r2SCAN+rVV10 run on Cu2GaSbSe4 (No. 121) finished: volume = 23.9 Å³/atom
DFT (PBEsol) run on CoPS (No. 31) finished: volume = 13.0 Å³/atom
rigid-ion Morse (force field) run on SiO2 (No. 40) (remark: doubtful) finished: volume = 17.0 Å³/atom [measured: SiO2 (P3221): volume = 12.58 Å³/atom (298 K, diffraction)]
MS1 run on TiWN2 (No. 141) finished: volume = 9.8 Å³/atom
optB88-vdW run on HfZrAg2 (No. 99) finished: volume = 19.8 Å³/atom
DFT (PBEsol) run on BaHfAs2 (R-3m) finished: volume = 25.5 Å³/atom
r2SCAN meta-GGA run on BaLa2S4 (Fd-3m) finished: volume = 33.8 Å³/atom
r2SCAN+rVV10 run on B3 ZnO finished: volume = 11.7 Å³/atom [measured: ZnO (P63mc): volume = 11.90 Å³/atom (293 K, diffraction)]
MS-PBEl run on BaFe2PAs (No. 107), uniaxial strain ε = +0.75% along [100] finished: volume = 18.6 Å³/atom
DFT (PBEsol) run on YAgS2 (P212121) finished: volume = 21.2 Å³/atom
r2SCAN meta-GGA run on KAuO2 (No. 63) finished: volume = 19.1 Å³/atom [measured: KAuO2 (Pmmm): volume = 15.75 Å³/atom (diffraction)]
DFT (PBEsol) run on Mg2Cd4ZnS7 (No. 160) finished: volume = 23.3 Å³/atom
HSE06 hybrid DFT run on Sn4PbS2Se3 (No. 44), at p = 2 GPa finished: volume = 25.6 Å³/atom
vdW-DF3-opt1 run on Mo2N (No. 166) finished: volume = 11.9 Å³/atom [measured: Mo2N (I41/amd): volume = 11.76 Å³/atom (diffraction)]
Stillinger-Weber (force field) run on ZnSe (P3m1), +1% biaxial strain in the (0001) plane finished: volume = 23.0 Å³/atom [measured: unstrained ZnSe (F-43m): volume = 22.76 Å³/atom (diffraction)]
PET-MAD-S 1.6 (machine-learned potential) run on Pd2In2Sn (P-3m1) finished: volume = 20.3 Å³/atom
AM05 run on LuCuO2 (No. 194) finished: volume = 14.4 Å³/atom
vdW-DF-cx+U run on ZrW2O8 (P-3m1) finished: volume = 16.2 Å³/atom [measured: ZrW2O8 (P213): volume = 17.44 Å³/atom (diffraction)]
r2SCAN+SOC run on Ti4C3N (No. 65) finished: volume = 10.0 Å³/atom
PET-MAD-S 1.6 (machine-learned potential) run on PoAl2S4 (I4/m) finished: volume = 24.6 Å³/atom
SevenNet-l3i5 (machine-learned potential) run on Zn2OS (No. 8) finished: volume = 15.8 Å³/atom
HISS run on VPdAl2 (P4/mmm) finished: volume = 14.0 Å³/atom
HSE06 hybrid DFT run on Nb4GaSi (No. 97) finished: volume = 16.5 Å³/atom
DFT (PBEsol) run on Ba2Mn4PbGe3 (Amm2) finished: volume = 21.2 Å³/atom
DFT (PBEsol) run on Ba2AuP (No. 166) finished: volume = 34.7 Å³/atom
rVV10 run on MgZnPb2Br8 (C2/m) finished: volume = 30.9 Å³/atom
r2SCAN meta-GGA run on GeSiC (No. 156), at p = 3 GPa finished: volume = 13.7 Å³/atom
optB86b-vdW run on AuPS2 (No. 6) finished: volume = 21.9 Å³/atom
DFT-LDA run on Sn7Ge3Pb2 (No. 156) finished: volume = 32.3 Å³/atom
SG4 run on Ti6Al2InN3 (No. 12) finished: volume = 13.3 Å³/atom
PET-MAD-S 1.6+D3(BJ) (machine-learned potential) run on MgCd2ZnS4 (No. 25) finished: volume = 22.8 Å³/atom
DFT (PBEsol) run on Sc3C2 (No. 167) finished: volume = 14.9 Å³/atom